Simulation summary

Calculations on KH₄WNS₄ (#82) with r2SCAN+D3(BJ) yield a conduction-band effective mass of 1.01 m₀. Calculations on ZnHgCd₂Te₄ (#156) with PBEsol yield a lowest zone-center optical phonon frequency (negative if imaginary) of 19.57 cm-1. With r2SCANh, we obtain for Sn₂AgCsO₃ (#5) a calculated Eg of 1.95 eV. Calculations on Ba₃P₂ (#164) with WC (remark: doubtful: it includes the strain energy of another functional's geometry) yield a formation enthalpy of -1.00 eV/atom. In experiments on Ba3P2 (phase not stated), the formation enthalpy is -118 kcal/mol (298 K). Calculations on Ni₄Co₄RuCu (#10) with MACE-MPA-0 (machine-learned potential) yield a formation enthalpy of 0.09 eV/atom. Calculations on Al₂SrC₂ (#164) ((0001) biaxial strain, ε = +0.8%) with LDA (VWN)+SOC yield a calculated direct band gap of 1.322 eV. With LDA, we obtain for CuAg₂Mg (#139) ((110) biaxial strain, ε = -1.2%) a cell volume per atom of 14.9 Å3/atom. With r²SCAN, we obtain for Pt₅ScP (#123) a density of states within about 0.2 eV of the Fermi energy of 0.194 states/eV per atom. Calculations on Ga₄Si (#87) with HSE06 (remark: without LO-TO splitting) yield a top zone-centre optical mode of 170 cm-1. With LDA, we obtain for zinc-blende BN a cell volume per atom of 5.8 Å3/atom. As measured, it has a volume of 5.91 Å³/atom (diffraction). With HSEsol, we obtain for AlTa₂ (#139) a calculated Eg of 0.00 eV. Measurements on AlTa2 (P42/mnm) find a band gap of 0 eV (metallic, no gap). With PBEsol, we obtain for ZnCs₂F₄ (#139) a lowest zone-center optical phonon frequency (negative if imaginary) of 61.63 cm-1, an ε∞ (isotropic average) of 2.580, a mean κ_lat (T = 300 K) of 1.629 W/mK, a phonon thermal conductivity κph in the plane normal to c at room temperature of 1.951 W/mK, a phonon thermal conductivity along the c-axis at room temperature of 0.984 W/mK and an average κL at room temperature (isotopically pure) of 1.630 W/mK. Calculations on Be₃Cd₃S₂Se₄ (#156) with PET-OMat-S (machine-learned potential) yield a cell volume per atom of 22.1 Å3/atom. Calculations on ZnHgMgTe₃ (#25) with LDA yield a calculated direct band gap of 0.552 eV. Calculations on AgBiSe (Pnma) with r²SCAN yield a D_calc of 7.087 g/cm^3, an average nearest-neighbor distance ⟨dNN⟩ of 2.642 Å, an a of 12.72 Å, a b lattice parameter of 4.513 Å, a c-axis lattice parameter of 6.462 Å and a ⟨dNN⟩ (Bi site, 4-fold coordination) of 2.962 Å. Calculations on irarsite (IrAsS) (#198) with r²SCAN yield a lowest zone-center optical phonon frequency (negative if imaginary) of 129.5 cm-1, an ε∞ (isotropic average) of 13.84, a direction-averaged n(0) of 3.720 and a ne − no of 0.000.